| crystal | space group | system | functional | remark | result | expt. |
|---|---|---|---|---|---|---|
| Co2TiAl4 | Cm | - | DFT (r2SCAN) | - | mean atomic volume 13.3 Å^3/atom | - |
| V3Co3B | Fd-3m, No. 227 | - | DFT-PBE | - | formation energy from the elements -0.15 eV atom⁻¹ | - |
| PrRh3C2 | P6/mmm, No. 191 | - | PET-OMat-S (machine-learned potential) | - | C44 81.26 GPa | - |
| Ta | Im-3m, No. 229 | at p = 5 GPa | ADP (force field) | - | mean atomic volume 17.6 Å^3/atom | Ta (Im-3m) at ambient pressure: volume 18.01 Å³/atom (diffraction) |
| ordered Hf0.5Ti0.5Te3 | - | two-dimensional (2D) nanosheet | hybrid DFT (HSE06) | doubtful: this k-mesh is coarse for a metal | electron work function 5.31 eV | - |
| NaLaHf2O6 | Cmmm, No. 65 | - | revPBE | - | mean atomic volume 13.9 Å^3/atom | - |
| Nb3Sn | Pm-3m, No. 221 | +1.2% shear, axes [001] and [110] | DFT-PBEsol | - | mean nearest-neighbour distance 2.938 Å; shortest bond length from Sn to its first coordination sphere 2.938 Å; distance from tin to the furthest atom in its first coordination sphere 2.963 Å | - |
| GeZn2PSb | P4mm, No. 99 | - | vdW-DF-cx | - | DOS near E_F (about ±0.2 eV) 0.321 states/eV per atom | - |
| K4AlTaCl12 | R-3m, No. 166 | under biaxial strain of +2.4% in the (10-10) plane, other dimensions fixed | HSE06@PBE | - | calculated minimum direct energy gap 2.958 eV | - |
| ordered Ga0.5Al0.5As | P3m1, No. 156 | P3m1 ordering, 33% unlike pairs | r²SCAN+D3(BJ) | - | formation energy from the elements -0.51 eV atom⁻¹ | - |
| Pb2HfTiO6 | P4/mmm, No. 123 | - | PBE0 | - | calculated E_g 3.56 eV | - |
| double perovskite Cs2CuBiCl6 | - | at p = 8 GPa | DFT-PBEsol | - | hole eff. mass (directional harmonic avg.) 0.340 m_0 | - |
| Pb3SnS4 | Cmmm, No. 65 | - | PET-OMat-S (machine-learned potential) | - | mean atomic volume 26.5 Å^3/atom | - |
| NbSiC2 | P63mc, No. 186 | - | PET-MAD-S 1.6 (machine-learned potential) | - | formation energy from the elements -0.01 eV atom⁻¹ | - |
| Ta3Mo5Si8 | Pmm2 | - | PET-OMat-S (machine-learned potential) | without LO-TO splitting | highest Γ-point phonon frequency 415 cm^-1 | - |
| WS2 | P63/mmc | +3.6% biaxial strain in the (0001) plane | GFN1-xTB (tight binding) | - | mean atomic volume 18.1 Å^3/atom | unstrained WS2 (P63/mmc): volume 17.68 Å³/atom (diffraction) |